Crystal, Space group, System, Theory, Remark, Computed E_gap [eV], measured
CuNbO3, "C2/m, #12", -, AM05, -, 1.08, band gap = 2.0 eV
mercuric fluorosilicate, "R-3, #148", -, DFT (LDA), -, 2.91, -
nickel(II) orthosilicate, "Fd-3m, #227", "+1.6% biaxial strain parallel to (110), zero out-of-plane strain", DFT-r2SCAN, -, 2.33, -
gallium(III) nitride, "P42/mnm, #136", -, WC, -, 1.84, "GaN (2H, P63mc): band gap = 3.39 eV (300 K)"
SnSi7, P3m1, -, revTPSS, -, 0.00, -
Mg2B2C, "C2/m, #12", -, DFT-PBEsol, -, 0.00, -
In2GaN3, Cmc21, -, DFT-PBEsol, -, 0.16, -
TlIn3H4S4, "P1, #1", -, mBJ, -, 2.15, -
In2SnTe4S, P1, -, DFT-r2SCAN, doubtful: it relaxed to a cell whose proportions differ from the given one's by over 8%, 0.96, -
Be2CuGaS4, "I-42m, #121", -, M06-SX, -, 3.65, -
Sn3S2Se4, P-3m1, "+4.5% biaxial strain in the (0001) plane, other dimensions held", HSE12s, -, 1.51, -
B1 magnesium selenide, -, "+3.6% [001] uniaxial strain, lateral dimensions fixed", DFT-HSE06, -, 2.42, "unstrained MgSe (zinc blende, F-43m): band gap = 4.05 eV (300 K)"
Mg2Hf2GeO8, "C2, #5", -, DFT-r2SCAN, -, 4.20, -
MgAlSiN3, "P21, #4", -, DFT-r2SCAN, -, 4.78, -
CuSnSeS2, "C2/m, #12", -, rVV10, -, 0.00, -
Mg6Hf2ZrIn3, C2/m, at 8 GPa, r2SCAN+rVV10, -, 0.00, -